Within DFT-r2SCAN, Ga3B2SbN3As3 [P31m] (at 1.5 GPa) is found to have an atomic volume of 14.7 Å³/atom. Within DFT-r2SCAN, LaTiNO2 [I212121] (+3% biaxial strain in the (001) plane) is found to have a CBM effective mass of 0.95 m_0. Within DFT-HSE06, WSe2 [P-6m2] (+3.6% shear strain between [11-20] and [1-100]) is found to have a calculated bandgap energy of 1.61 eV. Experiment gives WSe2 (phase not stated) a band gap of 1.2 eV (indirect, bulk, p-type). Within SevenNet-l3i5 (machine-learned potential), SnCdCu2SeS3 [P1] is found to have an atomic volume of 22.6 Å³/atom. Sn5S2Se2Te [R3m] was studied in revTPSS, where its calculated bandgap energy equals 0.24 eV. Sn3Y [I4/mmm] was studied in optB88-vdW (remark: doubtful: it includes the strain energy of another functional's geometry), where its ΔE_f equals -0.30 eV/atom. As measured, Sn3Y (Pm-3m) has a formation enthalpy of -209.2 kJ/mol (calorimetry). Ni2CoSe4 [C2/m] (+0.5% biaxial strain in the (010) plane) was studied in DFT-r2SCAN, where its D(E) averaged from about 0.2 eV below to about 0.2 eV above E_F equals 0.580 states/eV per atom, its strain energy per atom equals 0.299 meV/atom and its mean in-plane stress σ_∥ (positive = tensile) equals 0.696 GPa. Pd10VNb [C2/m] was studied in DFT-r2SCAN, where its atomic volume equals 15.0 Å³/atom. Within DFT-PBEsol, WO3 [P-421m] (+4.5% shear strain between [110] and [001]) is found to have a strain energy per atom of 5.424 meV/atom and a tangential stress of 2.753 GPa. Within vdW-DF-cx, InCu4Zn [F-43m] (remark: doubtful: it includes the strain energy of another functional's geometry) is found to have a ΔE_f of -0.02 eV/atom. Within r2SCAN+rVV10, In2Cu2NiAuTi2 [P-4m2] is found to have an atomic volume of 15.3 Å³/atom. MnK2S2 [Ibam] was studied in LAK, where its net magnetic moment μ equals 1.00 μB/atom. C6H4BCl3N2Se [C2/m] (at 1.5 GPa) was studied in HISS, where its calculated E_g (direct) equals 2.344 eV. PtCo2La6 [P-31m] was studied in DFT-PBEsol, where its D(E) averaged from about 0.2 eV below to about 0.2 eV above E_F equals 0.992 states/eV per atom, its Voigt–Reuss–Hill shear modulus equals 10.27 GPa, its polycrystalline Young's modulus (Hill) equals 26.71 GPa, its second-order elastic constant C11 equals 49.57 GPa, its second-order elastic constant C12 equals 18.78 GPa and its second-order elastic constant C13 equals 10.68 GPa. Within DFT-PBEsol, Pd2Cs4Te3Se [Pm] is found to have an atomic volume of 35.2 Å³/atom. Zn7Se5Te2 [R3m] was studied in Stillinger-Weber (force field), where its lowest zone-center optical phonon frequency (negative if imaginary) equals 27.98 1/cm.